DFT results

- PtPbCSn in #156, at p = 12 GPa: PBE cell volume per atom 18.9 Å^3/atom
- Ag2CO3 in P63/mmc, on the lattice of Na2CO3: mBJ computed E_g^dir 2.207 eV
- Mn2Fe3Co7 in #69: MEAM (force field) (remark: without LO-TO splitting) highest-frequency Γ mode without LO–TO splitting 294 cm-1
- PbAl2SnO6 in #123: SCAN E_f -2.13 eV per atom
- WAsO5 in #62: SevenNet-l3i5 (machine-learned potential) cell volume per atom 16.0 Å^3/atom
- GaScN2 in #156: GW (G0W0@PBEsol) computed E_g^dir 3.232 eV
- gamma-TeO2, +0.75% biaxial strain parallel to (001): PBE computed E_g 2.88 eV [experiment: unstrained TeO2 (P41212): band gap = 3.58 eV (powder, 295 K, diffuse reflectance)]
- TiTa3Mo4 in #35, +1% biaxial strain parallel to (010): r2SCAN DOS near E_F (about ±0.2 eV) 0.895 states/eV per atom, strain-induced change in total energy 2.814 meV/atom, ⟨σ_∥⟩ (tension positive) 2.633 GPa
- Al2SeS, 2D sheet: HSE06 computed E_g 2.79 eV
- Ni4TiGeO8 in #216, +1.5% biaxial strain parallel to (111): PET-OMat-S (machine-learned potential) strain-induced change in total energy 4.211 meV/atom, ⟨σ_∥⟩ (tension positive) 4.250 GPa
- ZnN2H4S in #4: PET-OMAD-S (machine-learned potential) bulk modulus B 29 GPa
- WTiSe2Te2 in #187: r2SCAN+D3(BJ) computed E_g 0.00 eV
- spinel Mg2VO4: LDA (remark: doubtful) DOS near E_F (about ±0.4 eV) 0.378 states/eV per atom, spin polarisation in the vicinity of the Fermi level 97.14 %
- ScGaAl2N4 in #99, uniaxial strain ε = -1% along [100]: PBE strain-induced change in total energy 1.265 meV/atom, applied uniaxial stress (σ > 0 for tension) -4.087 GPa
- CoNiCu2 in #156, (0001) plane strained biaxially by -2.4%, remaining dimensions unchanged: PBEsol mean nearest-neighbour distance 2.412 Å, shortest Cu–neighbor distance in the first coordination shell 2.421 Å, longest Cu bond length in the first coordination shell 2.522 Å
- TiO2 in #152, uniaxial strain ε = +0.5% along [11-20]: GFN1-xTB (tight binding) cell volume per atom 17.0 Å^3/atom [experiment: unstrained TiO2 (P42/mnm): volume = 10.39 Å³/atom (diffraction)]